When Rh2AgSn (space group Fm-3m) is calculated with r²SCAN, the formation energy is -0.25 eV per atom.

We ran r²SCAN on monoclinic MgZnAlO₂(BO₃) (space group P2/m, No. 10) and found that its bulk modulus is 189 GPa.

When monoclinic AlPaBr₆Cl₂ (space group Pm, No. 6) is calculated with r²SCAN, the volume is 35.7 Å³ per atom.

We ran r²SCAN on orthorhombic GaF₃ (space group Cmcm, No. 63) and found that its formation energy is -2.89 eV per atom. In the lab, GaF3 (hexagonal, R-3c) shows a formation enthalpy of -1163 kJ/mol.

We ran r²SCAN on orthorhombic Mg₂GeO₄ (space group Imma, No. 74) and found that its density is 4.26 g/cm³ and its cohesive energy is 5.18 eV/atom. When Mg2GeO4 (olivine, Pnma) is measured, the density is 4.029 g/cm³ (single crystal, 298 K).

When hexagonal Ca₃SbBO₃ (space group P6₃/mmc, No. 194) is calculated with r²SCAN, the volume is 18.2 Å³ per atom.

We ran r²SCAN on the (021) surface of Y3Ni4 (space group Cmcm) and found that its work function is 2.97 eV.

When cubic Sr₂Ta₂O₇ (space group Fd-3m, No. 227) is calculated with r²SCAN+rVV10, the volume is 13.6 Å³ per atom. When Sr2Ta2O7 (Cmc21) is measured, the volume is 13.84 Å³/atom (diffraction).

When tetragonal NbGeAs (space group P4/nmm, No. 129) is calculated with r²SCAN, the bulk modulus is 148 GPa.

When a (101)-oriented surface of tetragonal NiGaSi (space group P4/nmm, No. 129) (sites: 1) is calculated with RPA, on RPBE's structures, the adsorption energy of H in the RPA is -0.35 eV.

When cubic In₇AlP₈ (space group F-43m, No. 216) is calculated with r²SCAN+rVV10, the formation energy is -0.39 eV per atom.

When a (301)-oriented surface of monoclinic PbSn₉O₂₀ (space group P2/m, No. 10) (against: water) is calculated with r²SCAN+rVV10, the semilocal ionisation energy is 8.12 eV and the semilocal electron affinity is 6.73 eV.

We ran r²SCAN+rVV10 on LiMgInS3 (space group Imm2) and found that its formation energy is -1.28 eV per atom.

When monoclinic GaAsO₄ (space group P2/c, No. 13) is calculated with r²SCAN+rVV10, the electrons' distance to the next band at their edge is 2.97 eV, the holes' least distance to the next band, among the states near their edge is 0.13 eV, the hole mass in the lightest direction is 2.25 mₑ, the hole mass in the heaviest direction is 10.75 mₑ, the distance from the holes' edge to the other spin's is 0.00 eV and the holes' distance to the next band at their edge is 0.37 eV.

When BeAlAsTe (space group Pca21) is calculated with HSE06, the volume is 22.6 Å³ per atom.

We ran r²SCAN on tetragonal ScPd₂Al (space group I4/mmm, No. 139) and found that its volume is 16.0 Å³ per atom.

When monoclinic Ca₂WTeO₈ (space group P2/c, No. 13) is calculated with r²SCAN, the magnetic moment is 0.00 μB per atom.

We ran r²SCAN+rVV10 on tetragonal La₄YAu₂Bi (space group I4/mcm, No. 140) and found that its magnetic moment is 0.11 μB per atom.

When monoclinic Ga₃BN₄ (space group Cm, No. 8) is calculated with HSE06, the volume is 9.9 Å³ per atom.

We ran r²SCAN on wolframite-type InVO4 (space group P2/c) and found that its formation energy is -2.22 eV per atom.

We ran r²SCAN on a (101)-oriented surface of tetragonal LaPtN (space group P4₂/mmc, No. 131) and found that its surface energy is 0.95 J/m².

When orthorhombic In₁₅Mo₈SbO₄₈ (space group Cmm2, No. 35) is calculated with r²SCANh (remark: the magnetic order is undecided), the magnetic moment is 0.03 μB per atom.

When a (110)-oriented surface of tetragonal Ge₂MoO₆ (space group P4₂/mnm, No. 136) is calculated with r²SCAN+U, the surface energy is 1.02 J/m².

When orthorhombic CeHf₂O₆ (space group Pbcn, No. 60) is calculated with PBE0, the magnetic moment is 0.00 μB per atom.

When tetragonal CaN₄ (space group I4₁/amd, No. 141) (face: (0 0 1)) is calculated with a learned potential, on slabs that it relaxed and DFT didn't, the mean surface energy of the equilibrium shape, from slabs that a learned potential relaxed and DFT didn't is 0.34 J/m², the share of the equilibrium shape on its main form of face, from slabs that a learned potential relaxed and DFT didn't is 59 %, the flatness of the equilibrium shape, from slabs that a learned potential relaxed and DFT didn't is 1.75, the elongation of the equilibrium shape, from slabs that a learned potential relaxed and DFT didn't is 1, the sphericity of the equilibrium shape, from slabs that a learned potential relaxed and DFT didn't is 0.86 and the share of the equilibrium shape on {001}, from slabs that a learned potential relaxed and DFT didn't is 29 %.

We ran r²SCAN+U on the (121) surface of Be2NiAl2GeO8 (space group P21/c) and found that its surface energy is 1.85 J/m².

When MgZr2Ta3C6 (space group C2/m) is calculated with r²SCAN, the magnetic moment is 0.00 μB per atom.

We ran the study of doping limits (r²SCAN+rVV10, against HSE06's band edges) on tetragonal Ba₄In₂Te₂S₅ (space group P4/mbm, No. 127) and found that its n-type doping limit below the conduction-band bottom is 0.37 eV and its p-type doping limit above the valence-band top is 0.32 eV.

When a (010)-oriented surface of orthorhombic SrLaNiCu₂ (space group Cmcm, No. 63) (NM calculation) is calculated with r²SCAN, the work function is 2.46 eV.

We ran r²SCAN on trigonal Li₂Mg₃SnP₄ (space group P-3m1, No. 164) and found that its volume is 20.3 Å³ per atom.

We ran r²SCAN on the (331) surface of Ga3AlP4 (space group P-43m) (remark: may be polar) and found that its surface energy is 1.20 J/m².

When rhombohedral ZnScInSnO₆ (space group R3, No. 146) is calculated with G₀W₀@r²SCAN (with r²SCAN's spin-orbit coupling added), the calculated least direct gap by G0W0 with spin-orbit coupling is 4.53 eV and the calculated excess of the least direct gap over the band gap by G0W0 with spin-orbit coupling is 0.35 eV.